Computed values

With GFN1-xTB (tight binding), we obtain for TiS [P-6m2] a density of states within about 0.2 eV of the Fermi energy of 2.061 states/eV per atom and an average band velocity magnitude at EF of 0.609 10⁵ m/s.
With PBE, we obtain for AgAu [P3m1] a density of states within about 0.2 eV of the Fermi energy of 0.273 states/eV per atom.
Calculations on β-Sn [I41/amd] (-2.4% isotropic strain within the (001) plane) with revPBE yield a density of states within about 0.2 eV of the Fermi energy of 0.431 states/eV per atom and an average band velocity magnitude at EF of 13.19 10⁵ m/s.
With PW91, we obtain for rock-salt ScN [Fm-3m] (+0.8% uniaxial strain along [110]) a density of states within about 0.2 eV of the Fermi energy of 0.020 states/eV per atom, a ΔE vs. the undeformed cell of 0.763 meV atom⁻¹ and a uniaxial stress (tension positive) of 2.963 GPa.
Calculations on Ga6Y [Pm-3m] with r²SCAN (remark: doubtful) yield a density of states within about 0.2 eV of the Fermi energy of 0.569 states/eV per atom.
Calculations on Pt2Si [I4/mmm] (-0.5% biaxial strain in the (001) plane) with PBEsol yield a density of states within about 0.2 eV of the Fermi energy of 0.241 states/eV per atom, an average band velocity magnitude at EF of 10.82 10⁵ m/s, an orientationally averaged unscreened plasma frequency of 7.309 eV, an in-plane Drude plasma frequency of 6.098 eV, an unscreened plasma frequency along c of 9.267 eV and a ⟨ρλ⟩ (orientational average) of 10.80 10⁻¹⁶ Ω m².
In experiments on In (I4/mmm) at ambient pressure, the plasma energy is 10.9 eV (unrestricted Drude plus two-Lorentz fit). With WC, we obtain for face-centered tetragonal In (at 1 gigapascals) a density of states within about 0.2 eV of the Fermi energy of 0.444 states/eV per atom, an average band velocity magnitude at EF of 15.31 10⁵ m/s, an orientationally averaged unscreened plasma frequency of 10.79 eV, an in-plane Drude plasma frequency of 10.96 eV, an unscreened plasma frequency along c of 10.44 eV and a ⟨ρλ⟩ (orientational average) of 6.937 10⁻¹⁶ Ω m².
With PBEsol, we obtain for LaTe [P63/mmc] (remark: doubtful) a density of states within about 0.2 eV of the Fermi energy of 0.751 states/eV per atom.